Computed values

BaSi₂ (P4₃32, cubic); SG4; formation enthalpy -0.45 eV atom⁻¹; vs observed: BaSi2 (Pnma): formation enthalpy = -140 kJ/mol (powder, Knudsen effusion vapour pressures)
ZrPb₂O₂Se₂ (I4/mmm, tetragonal); DFT (LDA); bulk modulus 99 GPa
In2B4P3Sb3 (P3m1); PET-OMAD-S (machine-learned potential); lowest q = 0 optical phonon frequency ν_opt (minus sign if imaginary) 23.08 1/cm
LaCdSrBaTe₄ (P2/m, monoclinic); DFT (r2SCAN); cell volume per atom 36.4 Å3/atom
Ni₂MnRhSe₈ (C2/m, monoclinic), at 4 GPa; DFT (LDA) (remark: not the ground state); magnetic moment 0.20 μ_B/atom
Ti₃SbO₂ (P3̄m1, trigonal); HISS; density of electronic states g(E) within roughly 0.2 eV on either side of the Fermi level 0.493 states/eV per atom
PbCo₂Mn (Fm3̄m, cubic), -1.5% strain applied along the [001] axis; MS-B86bl; calculated band-gap energy 0.00 eV
PbSn₃Zn₆Sr₃Ge₂ (Fmm2, orthorhombic), lattice parameters set to Sr₃Zn₆Ga₃PbGe₂ values; DFT-PBEsol; density of electronic states g(E) within roughly 0.4 eV on either side of the Fermi level 0.310 states/eV per atom
VSnS₃Se (Pm, monoclinic); DFT (LDA) (remark: doubtful: it includes the strain energy of another functional's geometry); formation enthalpy -0.59 eV atom⁻¹
PdGeS (Pca2₁, orthorhombic), +0.75% isotropic strain within the (010) plane; hybrid DFT (HSE06); a-axis length 5.920 angstrom; length of lattice vector b 5.919 angstrom; c 5.885 angstrom; mass density 6.800 g/cc; mean NN distance 2.354 angstrom; minimum distance from Ge to its nearest neighbors 2.297 angstrom
MnYOTe₂ (C2/m, monoclinic); PET-OMat-S (machine-learned potential); cell volume per atom 22.4 Å3/atom
In₄HgSb₄Se (R3m, rhombohedral), -0.8% strain applied along the [112̄0] axis; SOGGA; total energy per atom referenced to zero strain 0.276 meV/atom; longitudinal stress in uniaxial tension (+) or compression (−) -0.370 GPa
Cu₃Pt (Pm3̄m, cubic); r2SCAN+SOC; density of electronic states g(E) within roughly 0.2 eV on either side of the Fermi level 0.464 states/eV per atom
TiFr₂H₆ (P3̄m1, trigonal); RS-DDH; calculated direct band gap 3.805 eV
Ir₂CaBaO₈ (C2, monoclinic); DFT (r2SCAN); calculated band-gap energy 0.00 eV
PdNa₂Br₆ (R3̄, rhombohedral), lattice parameters set to Na₂PdCl₆ values; rev-vdW-DF2; bulk modulus 49 GPa
Mn₃V₆TiZr₂ (Immm, orthorhombic), -1% strain applied along the [001] axis; hybrid DFT (HSE06); calculated band-gap energy 0.00 eV
AgMgRbTe₂ (I4̄m2, tetragonal); PET-MAD-S 1.6 (machine-learned potential); polycrystalline shear modulus in the Voigt-Reuss-Hill approximation 10.69 GPa; Young's modulus (Voigt–Reuss–Hill average) 27.61 GPa; C11 48.70 GPa; C12 7.53 GPa; C13 12.33 GPa; C33 36.88 GPa
CS₁₄ (R3̄m, rhombohedral); rVV10; electron effective mass m* 0.49 m₀
BaYb2NiO5 (Immm), +0.75% uniaxial strain along [001]; hybrid DFT (HSE06) (remark: 4f moments left out); max. atomic spin moment m_s 1.701 Bohr magnetons; total energy per atom referenced to zero strain 0.472 meV/atom; longitudinal stress in uniaxial tension (+) or compression (−) 1.548 GPa
TiO₂ (P6₂22, hexagonal), initialized in the P3221 phase; DFT (r2SCAN); formation enthalpy -3.22 eV atom⁻¹; vs observed: TiO2 (phase not stated): formation enthalpy = -944.7 kJ/mol, or -3.264 eV/atom (298 K)
FePt2Zn (P4/mmm), +2.4% biaxial strain in the (001) plane, other dimensions held; BLYP; magnetic moment 0.88 μ_B/atom
Ni₃CuBa₂P₈ (P4̄m2, tetragonal), -1.2% strain applied along the [110] axis; DFT (r2SCAN); average transverse strain 0.394 %
VMgO₃ (R3̄, rhombohedral), ↑↓↑↓ spin stacking of (101̄0) planes; r2SCAN-L (remark: doubtful: it includes the strain energy of another functional's geometry); relative energy vs. FM start -68.21 meV per V atom